According to HSE06+D3, monoclinic C7H4F2Se (space group P21/m, No. 11) (external pressure of 0.5 GPa) has a volume of 13.2 Å³ per atom. At the HSE06 level, rhombohedral LuSiO (space group R-3m, No. 166) shows a volume of 16.4 Å³ per atom. At the PET-OMAD-S (machine-learned potential) level, orthorhombic HfZr3CN2 (space group Imm2, No. 44) shows a volume of 13.7 Å³ per atom. At the MS1 level, trigonal Sc6O (space group P-31m, No. 162) (under biaxial strain of -1.2% in the (0001) plane) shows a volume of 21.0 Å³ per atom. At the PBEsol level, rhombohedral K2CdSnI6 (space group R3, No. 146) (under biaxial strain of -2% in the (0001) plane) shows a volume of 40.7 Å³ per atom. In the lab, Gd2O3 (Ia-3) shows a volume of 15.80 Å³/atom (293 K, diffraction). According to rigid-ion Morse (force field), monoclinic Gd2O3 (space group C2/m, No. 12) has a volume of 14.8 Å³ per atom. At the HSE06 level, triclinic ZnTl3AsSe4 (space group P1, No. 1) shows a volume of 29.4 Å³ per atom. At the GAM level, rhombohedral MgHg3S4 (space group R3m, No. 160) shows a volume of 26.7 Å³ per atom. According to LDA, rhombohedral Ca2Co3Cd (space group R-3m, No. 166) has a volume of 16.0 Å³ per atom. In experiments on unstrained Nb2O5 (C2/c), the volume is 11.91 Å³/atom (diffraction). According to PBEsol, N-Nb2O5 (under biaxial strain of -1.2% in the (001) plane) has a volume of 13.8 Å³ per atom. According to PBEsol, monoclinic Rh7Sn3 (space group C2/m, No. 12) (external pressure of 3 GPa) has a volume of 15.1 Å³ per atom. At the PET-OMat-S (machine-learned potential) level, BaCuTiH6 (space group F-43m) shows a volume of 12.7 Å³ per atom. According to PBEsol, orthorhombic CeGa (space group Cmcm, No. 63) has a volume of 24.1 Å³ per atom. At the PET-OMAD-S (machine-learned potential) level, Sn3Si2GeN8 (space group Cm) shows a volume of 11.0 Å³ per atom. At the PET-OMat-S (machine-learned potential) level, orthorhombic GdY2Zn6Al6 (space group Fmmm, No. 69) shows a volume of 18.6 Å³ per atom. At the HSE06 level, monoclinic CsHSe (space group P21/m, No. 11) shows a volume of 35.2 Å³ per atom. In experiments on CO2 (Pa-3) at ambient pressure, the volume is 14.82 Å³/atom (150 K, diffraction). According to LDA, rhombohedral CO2 (space group R-3c, No. 167) (external pressure of 1 GPa) has a volume of 11.7 Å³ per atom. At the PET-OMAD-S (machine-learned potential) level, tetragonal HgAl2Te4 (space group P-42m, No. 111) shows a volume of 31.6 Å³ per atom. At the LDA level, cubic AlNb2Mo (space group Fm-3m, No. 225) shows a volume of 16.1 Å³ per atom. Experimentally, LiReO4 (P-1) has a volume of 14.47 Å³/atom (diffraction). At the MACE-MPA-0+D3(BJ) (machine-learned potential) level, tetragonal LiReO4 (space group I41cd, No. 110) shows a volume of 15.0 Å³ per atom. According to r2SCAN, rhombohedral Mg2CdCu4O7 (space group R3m, No. 160) has a volume of 12.0 Å³ per atom. According to r2SCAN, hexagonal BaCo2Ge (space group P63/mmc, No. 194) (external pressure of 1.5 GPa) (remark: doubtful) has a volume of 21.2 Å³ per atom. According to r2SCAN+SOC, triclinic NaCuI6 (space group P-1, No. 2) has a volume of 43.2 Å³ per atom. According to HSE06, trigonal TiMoTaC3 (space group P3m1, No. 156) (external pressure of 12 GPa) has a volume of 10.0 Å³ per atom.